Simulation summary

Formula  Space group  Case  Theory  Remark  Result  experiment
ordered Sn0.25Ge0.125Si0.625  Pm, #6  -  GFN1-xTB (tight binding)  -  elastic Debye temperature θD 316.7 K  -
ZnS  P6_3mc, #186  -2% biaxial strain in the (0001) plane  Stillinger-Weber (force field)  -  total energy per atom referenced to zero strain 6.560 meV atom⁻¹; mean in-plane stress σ∥ (positive = tensile) -3.072 GPa  -
Al3LuO6  R3, #146  -  SevenNet-l3i5 (machine-learned potential)  -  cell volume per atom 10 A^3/atom  -
PbZnS2  P-6m2  -  rVV10  -  lattice parameter a 3.931 angstrom; lattice constant c 16.94 angstrom; theoretical density 4.934 g/cm^3; ⟨dNN⟩ 2.497 angstrom  -
Mg3N2O8  P2_1/c, #14  -  PBE0  -  theoretical electronic band gap 7.9 eV  -
LaSiGeTaO8  I-4m2  -  SevenNet-0 (machine-learned potential)  -  E_f -2.6 eV atom⁻¹  -
HfSi4C5  P3m1, #156  -  r²SCAN  doubtful: it includes the strain energy of another functional's geometry  E_f -0.2 eV atom⁻¹  -
In3Au  Fm-3m  -  MS2  -  DOS near EF (about ±0.2 eV) 0.395 states/eV per atom  -
ZrGe2SiO8  Imm2, #44  at 4 GPa  LDA  -  hole effective mass mh* harmonically averaged over directions 1.474 m_e  -
NiIrGe2  P2_1/m, #11  -  GGA-PBEsol  -  DOS near EF (about ±0.2 eV) 0.279 states/eV per atom  -
GeSi2N4  Pm, #6  -1.5% uniaxial strain along [010]  GGA-PBEsol  -  maximum first-shell bond length around silicon 1.757 angstrom; ⟨ε⊥⟩ 0.292 %  -
rutile TiO2  -  +1% biaxial strain in the (001) plane  TPSS  -  cell volume per atom 11 A^3/atom  unstrained TiO2 (P42/mnm): volume 10.39 Å³/atom (diffraction)
MoSSe  -  2D sheet  PET-OMAD-S (machine-learned potential)  without LO-TO splitting  maximum zone-center phonon frequency (no LO-TO splitting) 429 cm-1  -
ordered ReS1.5Se0.5  -  2D sheet  r²SCAN  doubtful  work function φ 4.7 eV  -
B1 ZnO  -  -  r²SCAN  -  theoretical smallest direct gap 3.024 eV  ZnO (wurtzite, P63mc): band gap 3.2 eV
AlGa5N6  P31m, #157  +1% uniaxial strain along [11-20]  LDA  -  theoretical electronic band gap 2.0 eV  -
ordered Ta0.5Nb0.5C  R-3m, #166  +0.75% uniaxial strain along [0001]  MACE-MPA-0 (machine-learned potential)  -  cell volume per atom 11 A^3/atom  -
Ti2MoAlC2  P63mc  at 2.5 GPa  PET-OMAD-S (machine-learned potential)  -  cell volume per atom 12 A^3/atom  -
AlY3O6  Cm, #8  +1.2% biaxial strain in the (001) plane  PET-OMAD-S (machine-learned potential)  -  total energy per atom referenced to zero strain 2.459 meV atom⁻¹; mean in-plane stress σ∥ (positive = tensile) 1.248 GPa  -
CuVI2F  C2/m, #12  -  GGA-PBEsol  -  E_f -0.8 eV atom⁻¹  -
TaSi3C4  P3m1, #156  -  PET-MAD-S 1.6 (machine-learned potential)  -  VRH shear modulus G 129.9 GPa; Hill Young's modulus EH 321.7 GPa; elastic stiffness c11 405.3 GPa; elastic stiffness c12 83.62 GPa; elastic stiffness c13 102.7 GPa; elastic stiffness c33 463.1 GPa  -
zinc-blende GaAs  F-43m, #216  -  GGA-PBE  doubtful: the gap is so narrow that the bands may be crossed or inverted  theoretical smallest direct gap 0.137 eV  band gap 1.4 eV (300 K)
ordered Hg0.5Zn0.5Se  P3m1, #156  +1.6% biaxial strain in the (0001) plane  Stillinger-Weber (force field)  -  cell volume per atom 26 A^3/atom  -
Mn2K2Sb2O7  P-3m1, #164  -  PBE+U  -  lattice parameter a 6.023 angstrom; lattice constant c 8.324 angstrom  -
ordered Hf0.25Zr0.5Ti0.25Si  Pm, #6  +1% uniaxial strain along [001]  PET-OMat-S (machine-learned potential)  -  cell volume per atom 17 A^3/atom  -
HgCd2S2Se  P3m1, #156  -0.8% biaxial strain in the (0001) plane  PBE+D3(BJ)  -  theoretical electronic band gap 0.2 eV  -
ZnMnTe2  R-3m, #166  -  MACE-MPA-0 (machine-learned potential)  -  VRH shear modulus G 23.81 GPa; Hill Young's modulus EH 61.57 GPa; elastic stiffness c11 80.10 GPa; elastic stiffness c12 29.07 GPa; elastic stiffness c13 36.92 GPa; elastic stiffness c33 80.36 GPa  -
Sn2AsF  Pmn2_1, #31  -  HSE06@PBE  doubtful: the step to a band edge, which was taken from another method's bands, may not hold here  theoretical electronic band gap 0.7 eV  -
ordered W0.5Mo0.5PI  Pmc2_1, #26  at 4 GPa  optB88-vdW  -  DOS near EF (about ±0.4 eV) 0.595 states/eV per atom  -
EuCu2Zn3  Pnma  -  PBE+U  -  E_f -0.2 eV atom⁻¹  -
CrTi6C4Nb  P-6m2, #187  -  GGA-PBE  -  theoretical density 5.246 g/cm^3; ⟨dNN⟩ 2.238 angstrom; lattice parameter a 3.035 angstrom; lattice constant c 19.05 angstrom; average distance from the Nb site to its 6 nearest neighbors 3.035 angstrom  -
BAl7N8  P3m1, #156  -  PET-OMAD-S (machine-learned potential)  -  cell volume per atom 10 A^3/atom  -